Relaxed structures from a DFT study of interstitial W in Y2O3 (Ia-3)

They can include metastable forms and reference structures, such as a clean host or a free molecule. Learned potentials proposed many of the starting structures, and made any amorphous part.

A periodic cell (O48WY32, charge +4, atomic moments summing to 1.9 μB), relaxed in r2SCAN with forces of up to 0.11 eV/Å left:
81
Lattice="0 0 -10.6087 0 10.6087 0 10.6087 0 0" pbc="T T T"
Y 0.015 0.049 -10.569
Y 2.715 3.003 -10.586
Y 5.36 5.279 -10.606
Y 7.942 7.655 -10.592
Y 2.881 8.486 -10.461
Y 10.292 4.974 -10.285
O 1.417 6.627 -9.829
O 3.848 1.412 -9.577
O 6.852 3.967 -9.611
O 9.158 9.257 -9.592
O 9.63 1.529 -9.271
O 6.33 6.829 -9.267
O 1.111 3.765 -9.167
O 4.41 9.233 -9.156
O 6.726 1.085 -9.128
O 3.965 4.294 -9.131
O 9.194 6.407 -9.065
O 1.444 9.563 -9.132
Y 5.348 2.669 -8.301
Y 10.607 8.005 -8.294
Y 8.314 0.029 -7.971
Y 3.056 0.061 -7.928
Y 2.365 5.288 -7.915
Y 7.589 5.334 -7.936
Y 0.042 2.63 -7.575
Y 5.343 7.981 -7.594
O 1.42 1.064 -6.812
O 9.285 4.312 -6.831
O 3.946 6.373 -6.799
O 6.71 9.595 -6.816
O 4.302 1.51 -6.698
O 6.401 3.824 -6.706
O 1.099 6.817 -6.674
O 9.595 9.135 -6.719
O 9.141 1.405 -6.388
O 6.821 6.708 -6.367
O 1.536 3.969 -6.309
O 3.822 9.24 -6.317
Y 0.02 0.062 -5.368
Y 5.376 5.309 -5.357
Y 10.582 5.298 -5.357
Y 7.931 8.347 -5.375
Y 5.346 0.03 -5.333
Y 2.695 2.296 -5.33
Y 7.983 2.998 -5.33
Y 2.718 7.667 -5.304
O 3.936 3.859 -4.373
O 6.826 1.395 -4.292
O 9.143 6.729 -4.281
O 1.45 9.241 -4.264
O 9.617 3.835 -3.95
O 1.085 1.504 -3.934
O 4.292 6.754 -3.933
O 6.336 9.117 -3.937
O 9.161 9.703 -3.939
O 3.951 1.019 -3.813
O 6.735 4.278 -3.829
O 1.392 6.456 -3.297
Y 10.428 8.158 -3.188
Y 5.386 2.622 -3.039
Y 3.221 5.147 -2.807
Y 2.377 0.019 -2.705
Y 7.607 0.032 -2.679
Y 8.325 5.288 -2.696
Y 5.339 7.999 -2.354
Y 0.006 2.619 -2.346
O 9.294 1.006 -1.526
O 6.713 6.386 -1.508
O 3.955 9.583 -1.452
O 6.389 1.504 -1.405
O 4.306 3.802 -1.411
O 1.398 4.546 -1.353
O 9.841 6.713 -1.356
O 1.112 8.662 -1.361
W 1.306 6.617 -1.236
O 1.527 1.381 -1.084
O 9.09 3.865 -1.104
O 3.47 6.649 -1.087
O 6.826 9.24 -1.067
Y 5.38 0.065 -0.003
Y 7.949 2.275 -0.028

A periodic cell (O96WY64, charge +4, atomic moments summing to 1.9 μB), relaxed in r2SCAN:
161
Lattice="-10.6087 -10.6087 0 -10.6087 0 -10.6087 0 -10.6087 -10.6087" pbc="T T T"
Y -21.207 -21.213 -21.208
O -12.1 -11.978 -20.18
O -14.91 -14.432 -19.85
O -17.294 -16.951 -19.726
Y -13.609 -15.908 -18.566
Y -12.919 -10.605 -18.576
Y -15.899 -13.273 -18.184
Y -10.608 -7.991 -18.172
O -17.298 -14.887 -17.409
O -14.536 -11.644 -17.413
O -9.221 -9.561 -17.397
O -16.952 -19.727 -17.287
O -14.857 -17.411 -17.294
O -11.657 -12.093 -17.289
O -14.417 -14.538 -16.959
O -12.107 -9.223 -16.97
O -19.703 -17.284 -16.946
Y -13.325 -12.881 -15.966
Y -10.618 -10.557 -15.961
Y -13.275 -18.239 -15.921
Y -15.916 -15.919 -15.904
Y -18.57 -13.602 -15.908
Y -7.938 -8.293 -15.909
O -14.423 -19.843 -14.874
O -17.391 -17.302 -14.863
O -12.114 -14.505 -14.874
O -9.187 -11.998 -14.855
O -14.423 -9.228 -14.878
O -11.639 -17.396 -14.537
O -16.961 -14.427 -14.537
O -14.89 -12.097 -14.535
O -12.078 -11.527 -14.507
O -9.541 -9.131 -14.532
O -11.649 -6.802 -14.542
O -14.518 -16.956 -14.415
O -19.85 -14.868 -14.435
O -6.685 -9.591 -14.403
O -9.251 -14.788 -13.918
Y -10.823 -13.088 -13.798
Y -15.91 -18.559 -13.599
Y -18.232 -15.922 -13.263
Y -12.921 -15.941 -13.29
Y -13.651 -10.589 -13.25
Y -8.262 -10.605 -13.31
Y -2.989 -10.615 -13.281
Y -12.934 -5.31 -13.261
Y -10.646 -18.61 -12.936
Y -15.921 -13.264 -12.921
Y -5.296 -13.224 -12.948
Y -10.611 -7.971 -12.926
O -11.976 -20.182 -12.128
O -14.45 -14.849 -12.091
O -17.29 -11.654 -12.095
O -6.688 -11.651 -12.053
O -11.975 -9.616 -12.087
O -9.234 -6.388 -12.096
O -9.248 -16.667 -11.953
O -11.403 -14.521 -11.959
O -9.518 -12.587 -11.971
O -20.172 -12.085 -11.978
O -14.87 -9.111 -11.984
O -4.255 -9.123 -12.002
O -6.344 -6.805 -11.98
O -11.684 -3.82 -11.983
W -9.329 -14.622 -11.84
O -12.162 -17.356 -11.697
O -7.154 -14.571 -11.671
O -17.394 -14.545 -11.655
O -3.823 -11.989 -11.674
O -9.099 -9.352 -11.659
O -12.106 -6.698 -11.66
O -14.417 -11.992 -11.638
Y -7.929 -18.227 -10.572
Y -15.911 -15.92 -10.618
Y -13.3 -13.584 -10.577
Y -18.566 -12.927 -10.6
Y -15.923 -10.612 -10.601
Y -10.644 -10.584 -10.561
Y -5.249 -10.556 -10.605
Y -13.268 -8.3 -10.614
Y -2.689 -8.35 -10.616
Y -7.954 -7.63 -10.607
Y -15.898 -5.337 -10.576
Y -10.613 -5.311 -10.602
Y -13.269 -2.988 -10.607
Y -7.747 -12.737 -10.446
Y -10.973 -16.262 -10.269
O -9.222 -14.605 -9.844
O -12.094 -11.986 -9.57
O -17.412 -9.216 -9.563
O -6.791 -9.234 -9.566
O -14.44 -6.671 -9.585
O -3.764 -6.668 -9.575
O -9.122 -3.929 -9.525
O -9.539 -17.46 -9.17
O -14.878 -14.395 -9.238
O -16.966 -12.087 -9.218
O -6.217 -12.018 -9.154
O -11.629 -9.139 -9.244
O -1.036 -9.07 -9.244
O -9.556 -6.806 -9.218
O -12.046 -14.829 -9.055
O -9.192 -11.684 -9.127
O -14.531 -9.555 -9.112
O -3.92 -9.55 -9.116
O -6.675 -6.341 -9.114
O -11.997 -4.253 -9.107
O -9.237 -1.039 -9.108
Y -10.643 -13.231 -8.287
Y -15.903 -7.969 -8.284
Y -5.304 -7.948 -8.298
Y -10.612 -2.648 -8.283
Y -18.229 -10.606 -7.959
Y -8.283 -15.956 -7.909
Y -12.938 -10.601 -7.943
Y -7.584 -10.567 -7.908
Y -8.291 -5.304 -7.944
Y -3.048 -5.296 -7.917
Y -10.604 -7.961 -7.614
Y -5.313 -2.635 -7.617
O -9.545 -14.435 -6.772
O -14.54 -11.649 -6.794
O -9.236 -9.567 -6.808
O -11.976 -6.327 -6.779
O -1.371 -6.337 -6.839
O -6.692 -4.234 -6.778
O -11.651 -12.109 -6.699
O -6.348 -9.111 -6.688
O -4.255 -6.796 -6.689
O -9.561 -3.793 -6.56
O -12.107 -9.228 -6.36
O -6.798 -11.991 -6.34
O -9.135 -6.67 -6.305
O -3.827 -3.914 -6.347
O -6.821 -1.379 -6.314
Y -5.267 -5.31 -5.351
Y -13.26 -12.925 -5.305
Y -15.898 -10.595 -5.318
Y -10.615 -10.617 -5.301
Y -5.312 -10.61 -5.305
Y -7.97 -8.335 -5.319
Y -2.651 -7.615 -5.306
Y -10.661 -5.339 -5.339
Y -0.012 -5.297 -5.305
Y -7.918 -2.954 -5.296
O -6.737 -6.749 -4.36
O -9.121 -11.983 -4.257
O -1.501 -3.934 -4.263
O -9.584 -9.11 -3.924
O -6.351 -3.858 -3.915
O -4.286 -1.51 -3.925
O -11.997 -11.66 -3.827
O -6.69 -9.578 -3.819
O -3.935 -6.349 -3.817
Y -10.617 -13.261 -2.985
Y -5.266 -8.011 -3.027
Y -7.408 -5.46 -2.787
Y -8.299 -10.61 -2.646
O -4.028 -4.256 -1.506
O -6.349 -6.817 -1.4
O -9.13 -9.136 -1.064

A periodic cell (O48WY32, charge +3, atomic moments summing to 2.9 μB), relaxed in r2SCAN with forces of up to 0.13 eV/Å left:
81
Lattice="0 0 -10.6087 0 10.6087 0 10.6087 0 0" pbc="T T T"
Y 7.968 2.344 -10.598
O 9.199 9.157 -9.663
O 3.775 1.411 -9.576
O 6.731 3.937 -9.565
O 1.483 6.69 -9.577
O 9.555 1.448 -9.23
O 0.994 3.805 -9.221
O 3.83 4.37 -9.209
O 6.341 6.804 -9.215
O 4.27 9.129 -9.228
O 9.211 6.318 -9.097
O 1.387 9.574 -9.118
O 6.629 1.089 -8.773
Y 5.128 2.806 -8.465
Y 0.035 7.921 -8.323
Y 8.456 10.455 -8.098
Y 2.271 5.322 -7.961
Y 7.627 5.305 -7.978
Y 2.982 10.594 -7.978
Y 10.589 2.686 -7.636
Y 5.282 7.938 -7.618
O 1.352 1.069 -6.802
O 3.942 6.315 -6.809
O 4.458 1.394 -6.657
O 9.22 4.273 -6.739
O 1.043 6.799 -6.69
O 9.565 9.099 -6.703
O 6.647 9.784 -6.687
W 6.587 1.305 -6.596
O 6.371 3.482 -6.638
O 8.765 1.346 -6.38
O 1.48 3.923 -6.351
O 6.792 6.678 -6.362
O 3.739 9.171 -6.379
Y 2.613 2.326 -5.291
Y 5.282 5.325 -5.269
Y 0.029 5.353 -5.291
Y 2.611 7.574 -5.311
Y 7.968 8.306 -5.277
Y 10.606 10.588 -5.29
Y 8.089 3.173 -5.138
Y 4.987 10.313 -4.995
O 6.678 1.364 -4.466
O 3.806 3.936 -4.278
O 9.11 6.712 -4.257
O 1.49 9.262 -4.291
O 0.992 1.517 -3.951
O 4.281 6.817 -3.945
O 6.371 9.064 -3.853
O 9.654 3.916 -3.84
O 6.695 4.284 -3.783
O 1.377 6.379 -3.802
O 9.22 9.594 -3.813
O 3.846 1.089 -3.747
Y 5.27 2.686 -2.99
Y 10.605 7.97 -2.985
Y 2.978 5.32 -2.653
Y 2.249 0.019 -2.62
Y 8.315 5.361 -2.604
Y 7.609 10.607 -2.621
Y 10.604 2.668 -2.28
Y 5.303 7.935 -2.257
O 9.206 1.058 -1.488
O 1.363 4.284 -1.493
O 6.681 6.367 -1.482
O 3.937 9.607 -1.499
O 6.352 1.509 -1.36
O 4.249 3.825 -1.396
O 9.567 6.81 -1.372
O 1.055 9.118 -1.385
O 1.473 1.397 -1.052
O 3.793 6.702 -1.062
O 9.089 3.928 -1.002
O 6.801 9.267 -1
Y 2.596 3.031 -0.045
Y 10.603 5.32 -0.003
Y 5.282 5.353 -0.037
Y 7.951 7.596 -0.004
Y 2.645 8.303 -0.004
Y 0.028 10.607 -0.037
Y 5.261 10.606 -0.008

A periodic cell (O96WY64, charge +3, atomic moments summing to 2.9 μB), relaxed in r2SCAN:
161
Lattice="-10.6087 -10.6087 0 -10.6087 0 -10.6087 0 -10.6087 -10.6087" pbc="T T T"
O -12.026 -12.061 -20.279
O -14.881 -14.412 -19.833
O -17.301 -16.964 -19.734
Y -12.744 -10.77 -18.711
Y -13.606 -15.916 -18.562
Y -15.935 -13.283 -18.232
Y -10.618 -7.929 -18.246
O -17.284 -14.875 -17.426
O -9.32 -9.561 -17.418
O -16.986 -19.729 -17.288
O -14.869 -17.394 -17.286
O -11.649 -12.125 -17.319
O -14.561 -11.427 -17.3
O -19.739 -17.296 -16.97
O -14.431 -14.464 -16.972
O -12.435 -9.268 -16.987
Y -13.263 -18.228 -15.907
Y -21.177 -15.873 -15.906
Y -15.907 -15.91 -15.908
Y -10.614 -15.918 -15.906
Y -18.6 -13.649 -15.919
Y -13.238 -12.92 -15.89
Y -10.606 -10.634 -15.891
Y -5.31 -10.613 -15.909
Y -7.97 -8.295 -15.912
Y -16.228 -10.923 -15.599
O -14.527 -9.256 -15.094
O -17.409 -17.284 -14.875
O -12.105 -14.525 -14.869
O -9.136 -11.978 -14.89
O -14.426 -19.842 -14.841
O -11.661 -17.396 -14.526
O -16.949 -14.387 -14.546
O -14.839 -12.162 -14.477
O -9.606 -9.123 -14.546
O -11.548 -6.72 -14.46
O -14.541 -16.952 -14.414
O -19.834 -14.859 -14.416
O -9.228 -14.862 -14.416
O -11.992 -11.644 -14.428
O -6.696 -9.56 -14.416
Y -15.917 -18.565 -13.594
Y -10.605 -13.269 -13.595
Y -18.222 -15.91 -13.269
Y -12.921 -15.912 -13.262
Y -8.305 -10.607 -13.262
Y -13.596 -10.63 -13.238
Y -2.992 -10.609 -13.249
Y -12.891 -5.261 -13.21
Y -10.619 -18.553 -12.92
Y -15.909 -13.294 -12.872
Y -5.304 -13.259 -12.913
Y -10.595 -7.963 -12.884
O -11.993 -20.161 -12.088
O -9.237 -16.955 -12.1
O -14.524 -14.869 -12.092
O -17.281 -11.644 -12.135
O -6.675 -11.631 -12.082
O -11.994 -9.576 -12.109
O -14.855 -9.126 -12.058
O -9.23 -6.337 -12.106
O -11.652 -14.422 -11.982
O -20.164 -12.105 -11.993
O -9.559 -12.105 -11.99
O -6.351 -6.793 -11.99
O -11.642 -3.806 -11.988
O -4.258 -9.104 -11.898
O -17.411 -14.529 -11.663
O -6.802 -14.531 -11.66
O -9.118 -9.235 -11.658
O -12.119 -17.294 -11.625
O -14.401 -11.979 -11.646
O -3.82 -11.975 -11.613
O -12.101 -6.685 -11.638
Y -21.178 -10.615 -10.65
Y -8.008 -7.586 -10.652
Y -7.956 -18.224 -10.609
Y -15.921 -15.872 -10.649
Y -10.6 -15.903 -10.618
Y -5.312 -15.918 -10.604
Y -13.25 -13.602 -10.599
Y -18.559 -12.917 -10.612
Y -7.966 -12.926 -10.614
Y -15.919 -10.602 -10.611
Y -10.615 -10.615 -10.604
Y -5.331 -10.631 -10.612
Y -13.265 -8.3 -10.606
Y -2.625 -8.276 -10.601
Y -10.613 -5.307 -10.605
Y -13.268 -3.029 -10.623
O -9.119 -14.54 -9.566
O -12.093 -11.996 -9.557
O -17.413 -9.236 -9.569
O -6.822 -9.203 -9.569
O -14.427 -6.68 -9.564
O -3.863 -6.688 -9.564
O -9.112 -3.925 -9.576
O -9.593 -17.423 -9.227
O -14.858 -14.434 -9.226
O -16.952 -12.104 -9.238
O -6.341 -12.094 -9.226
O -1.046 -9.166 -9.225
O -11.654 -9.122 -9.232
O -9.581 -6.796 -9.228
O -6.758 -6.242 -9.192
O -11.991 -14.896 -9.099
O -9.222 -11.652 -9.114
O -14.542 -9.564 -9.128
O -11.991 -4.275 -9.117
O -9.229 -1.046 -9.12
O -3.965 -9.534 -8.783
Y -5.467 -7.811 -8.474
Y -10.609 -13.26 -8.298
Y -15.92 -7.957 -8.294
Y -10.567 -2.703 -8.327
Y -8.299 -15.922 -7.968
Y -18.233 -10.611 -7.956
Y -12.925 -10.614 -7.955
Y -7.617 -10.631 -7.981
Y -8.334 -5.29 -7.95
Y -2.973 -5.313 -7.984
Y -10.613 -7.959 -7.613
Y -5.306 -2.664 -7.618
O -14.539 -11.681 -6.793
O -9.161 -9.549 -6.787
O -11.986 -6.349 -6.791
O -6.672 -4.3 -6.789
O -9.566 -14.429 -6.695
O -11.649 -12.108 -6.677
O -6.124 -9.221 -6.657
O -1.384 -6.349 -6.747
O -9.56 -3.812 -6.678
W -4.008 -9.311 -6.601
O -4.231 -7.129 -6.644
O -6.858 -12.044 -6.379
O -3.801 -4.014 -6.352
O -6.802 -1.391 -6.353
O -12.091 -9.236 -6.349
O -9.109 -6.688 -6.337
Y -13.262 -12.928 -5.302
Y -10.607 -10.614 -5.311
Y -7.98 -8.29 -5.283
Y -5.328 -5.301 -5.278
Y -7.956 -3 -5.306
Y -2.508 -7.439 -5.143
O -9.083 -11.976 -4.269
O -6.791 -6.687 -4.269
O -1.49 -3.923 -4.259
O -9.572 -9.095 -3.934
O -6.328 -3.831 -3.934
O -4.257 -1.497 -3.914
O -11.981 -11.646 -3.809
O -6.741 -9.534 -3.751
O -3.9 -6.344 -3.787
Y -10.607 -13.253 -2.997
Y -5.328 -7.932 -2.993
Y -8.346 -10.603 -2.619
Y -7.623 -5.299 -2.643
O -3.932 -4.255 -1.492
O -6.349 -6.799 -1.388
O -9.126 -9.218 -1.044
